Simulation summary

intermetallic Sr3Pd8Au in C2/m, neutral native gold interstitial (Au_i), 36-atom host supercell, chemical potentials taken from the elemental phases by GGA-PBEsol (remark: doubtful: a label or description may not fit the structure that was computed) -> formation energy 1.33 eV
chalcopyrite AlAgSe2, aluminum-site lead (Pb_Al), substituted fraction x = 1/10 by PET-OMat-S+D3(BJ) (machine-learned potential) -> substitution energy 1.96 eV
hafnium zirconium nitride HfZr2N in Immm, (010) slab, 4.4 Å thick film by r²SCAN+SOC -> work function 3.27 eV
Ti3Ta2Ge3 in P63/mcm, neutral Ge vacancy, 32-atom cell by r²SCAN -> density of states within about 0.4 eV of the Fermi level 0.661 states/eV per atom
gallium aluminum arsenide Ga7AlAs8 in Fmm2, gallium-site silicon (Si_Ga) (site 2 of 3), substituted fraction x = 1/14 by PET-OMAD-S (machine-learned potential) -> substitution energy 0.67 eV
CaRh2B2 in Fddd, (010) surface, 6.9 Å film by MACE-MPA-0 (machine-learned potential) -> surface energy 1.62 J/m2
sodium gallium silicide NaGaSi in P63/mmc, (11-20) slab, 8.2 Å thick film by vdW-DF3-opt2 (remark: doubtful: it includes the strain energy of another functional's geometry) -> surface energy 0.89 J/m2
zinc-blende ZnSe in F-43m, Ge substituting for Zn, 1 in 16 by r²SCAN+D3(BJ) -> theoretical widest gap near the Fermi level 1.196 eV, theoretical gap between filled and empty levels 1.196 eV; vs lab value: ZnSe (F-43m): band gap = 2.7 eV (p-type)
barium platinum antimonide Ba6PtSb2 in P31m, antimony-site arsenic (As_Sb), substituted fraction x = 1/6 by HSE06 -> density of states within about 0.4 eV of the Fermi level 0.704 states/eV per atom
berndtite (SnS2) in P-3m1, tin-site tantalum (Ta_Sn), substituted fraction x = 1/9 by HSE06+D3(BJ) (remark: doubtful: it includes the strain energy of another functional's geometry) -> substitution energy -0.81 eV
magnesium tin iron fluoride MgSnFeF6 in C2, (100) slab, 10.5 Å thick film by HSE12s -> ionization energy 6.28 eV
InRhO3 in Pnma, (100) surface, 5.4 Å film by HSE06 -> mean distance to the nearest neighbour 1.992 Å, distance between the film's outermost nuclei 4.542 Å, shortest distance between two atoms 1.918 Å
calcium titanium oxide CaTiO3 in R-3 by r²SCAN -> theoretical widest gap near the Fermi level 4.147 eV, theoretical gap between filled and empty levels 4.147 eV; vs lab value: CaTiO3 (Pnma): band gap = 3.24 eV (powder, diffuse reflectance)
La2Rh2Zn in C2/c, (001) surface, 3.8 Å film by r²SCAN+D3(BJ) -> density of states within about 0.2 eV of the Fermi level 0.581 states/eV per atom
intermetallic Ta3Mo2 in R-3m, tantalum-site zirconium (Zr_Ta) (next to 7 Mo and 7 Ta), substituted fraction x = 1/21 by WC -> density of states within about 0.4 eV of the Fermi level 0.786 states/eV per atom
beta-Mn2V2O7 in C2/m by PBEsol+U -> net magnetic moment 0.91 μB/atom
(001)-oriented intermetallic Au3In2Bi2 surface in C2/m, 11.5 Å thick film by HSE12s -> density of states within about 0.2 eV of the Fermi level 0.309 states/eV per atom
intermetallic Ir5CoAl4, film with its surfaces parallel to the (110) planes, ≈8 Å thick, Co → Rh substitution at the outermost Co sites by GGA-PBEsol -> density of states within about 0.2 eV of the Fermi level 0.733 states/eV per atom, spin polarisation near the Fermi level -7.49 %, largest spin moment on one atom 1.881 μB
cobalt zirconium silicide Co2ZrSi2 in I4/mmm by r²SCAN -> volume 13.3 Å³/atom
Zr2SSe2Te in Cm, 2D slab, 1-layer slab by TM (remark: doubtful: it includes the strain energy of another functional's geometry) -> formation energy -1.30 eV/atom
3R-WSe2 by GFN1-xTB (tight binding) (remark: doubtful: it relaxed to a cell whose proportions differ from the given one's by over 8%) -> volume 18.7 Å³/atom; vs lab value: WSe2 (P63/mmc): volume = 20.15 Å³/atom (diffraction)
magnesium aluminum boride MgAlB4 in P6/mmm, magnesium-site indium (In_Mg), substituted fraction x = 1/4 by MS-B86bl -> density of states within about 0.4 eV of the Fermi level 0.101 states/eV per atom
intermetallic Pd13Cu3 in Amm2, palladium-site lithium (Li_Pd) (site 3 of 7), substituted fraction x = 1/26 by r²SCAN -> density of states within about 0.4 eV of the Fermi level 1.248 states/eV per atom
niobium manganese silicide Nb2MnSi2 in P4/mbm, silicon-site germanium (Ge_Si), substituted fraction x = 1/12 by PET-OMat-S (machine-learned potential) (remark: not the ground state) -> substitution energy 0.69 eV